Computed values

With r2SCAN+rVV10, we obtain for Li2MgSnTe4 (I-42m) an enthalpy of formation of -0.8 eV/atom.

Calculations on WO3 (tungstic oxide) (Cmcm) with r2SCAN+D4 yield an enthalpy of formation of -2.3 eV/atom. Experiment gives WO3 (yellow, P21/c) a formation enthalpy of -840 kJ/mol (298 K).

Calculations on Ba2AgSb (Fm-3m) with HSE06 yield an enthalpy of formation of -0.8 eV/atom.

Calculations on IrGa3 (P42/mnm) with GGA-PBEsol yield an enthalpy of formation of -0.3 eV/atom. As measured, it has a formation enthalpy of -165 kJ/mol (298 K, direct synthesis calorimetry).

Calculations on L12 Fe3Ni with r²SCAN yield an enthalpy of formation of 0.0 eV/atom.

With r2SCAN+rVV10, we obtain for BiSbTeS2 (Pnma) an enthalpy of formation of -0.3 eV/atom.

Calculations on Li4WO5 (Cc) with r2SCAN+U yield an enthalpy of formation of -2.4 eV/atom.

With r²SCAN, we obtain for Li9B3Sb2 (C2/m) an enthalpy of formation of -0.5 eV/atom.

Calculations on CsBrF2 (P4/mmm) with HSE06 yield an enthalpy of formation of -1.8 eV/atom.

With r2SCAN+rVV10, we obtain for PbPt(CN)4 (P2/c) an enthalpy of formation of 0.2 eV/atom.

With HSE06+D3, we obtain for LaTeCl (Pnma) an enthalpy of formation of -2.3 eV/atom.

With r2SCAN+rVV10, we obtain for K2PtAt6 (I4/mmm) an enthalpy of formation of -0.7 eV/atom.